First-principles data

We ran PBEsol+SOC on Rb$_{2}$ThCl$_{4}$IBr [Cm, no. 8] (remark: doubtful: it includes the strain energy of another functional's geometry) and found that its heat of formation is -1.99 eV atom⁻¹.

We ran DFT-r2SCAN on InWN$_{3}$ [R3c, no. 161] (remark: without LO-TO splitting) and found that its top zone-centre optical mode is 947 cm⁻¹.

We ran DFT-PBEsol on Zn$_{4}$Te$_{3}$Se [Cm, no. 8] and found that its average electron effective mass is 0.15 m0.

When SrIrZn [Imma, no. 74] is calculated with DFT-r2SCAN, the mean atomic volume is 19.5 A^3/atom.

When CaSc2O4 [Fd-3m] is calculated with DFT-r2SCAN, the static ε$_{r}$ is 16.3.

When MgBe$_{3}$O$_{4}$ [P6$_{3}$mc, no. 186] is calculated with BLYP, the average electron effective mass is 0.53 m0.

We ran DFT-PBEsol on Pt2B [P63/mmc] (+2.25% shear strain between [0001] and [11-20]) and found that its calculated E$_{g}$ is 0.00 eV.

When SnAlSe [P4/nmm, no. 129] is calculated with DFT-HSE06, the mean atomic volume is 23.9 A^3/atom.

When RbKCaO$_{2}$ [I4mm, no. 107] is calculated with DFT-r2SCAN, the heat of formation is -1.41 eV atom⁻¹.

We ran PET-OMAD-S (machine-learned potential) on wurtzite BP [P63mc] (+1.5% biaxial strain in the (11-20) plane) and found that its mean atomic volume is 11.9 A^3/atom. Experimentally, unstrained BP (F-43m) has a volume of 11.77 Å³/atom (diffraction).

When Na$_{2}$CdGeS$_{4}$ [I-4, no. 82] is calculated with SCAN, the heat of formation is -0.93 eV atom⁻¹.

When Zr4Ti3NbGe4 [I-42m] is calculated with MACE-MPA-0 (machine-learned potential), the isotropic shear modulus μ (Hill approximation) is 69.13 GPa, the VRH-averaged elastic modulus E is 176.8 GPa, the frequency of the highest optical mode at Γ in the computed cell is 274.3 cm⁻¹, the energy relative to the composition-weighted average of ZrTiGe and ZrNbGe in their P4/nmm forms is -6.667 meV atom⁻¹, the ν$_{H}$ is 0.279 and the longitudinal wave velocity of the polycrystalline aggregate is 5.774 km s⁻¹.

When Sr$_{3}$AsCl$_{3}$ [Pm-3m, no. 221] is calculated with r2SCAN+D3(BJ), the mean atomic volume is 31.8 A^3/atom.

We ran DFT-HSE06 on TiSiCSn [R3m, no. 160] and found that its heat of formation is 0.59 eV atom⁻¹.

When BaSrIrGa [R3m, no. 160] is calculated with DFT-PBEsol (remark: doubtful), the bare c-axis plasma frequency ω$_{p}$,c is 1.955 eV and the product of resistivity and electron mean free path along the c direction is 42.79 10⁻¹⁶ Ω m².

We ran DFT (LDA) on RuIn3 [P42/mnm] (+2.4% biaxial strain in the (110) plane, other dimensions held) and found that its calculated E$_{g}$ is 0.24 eV.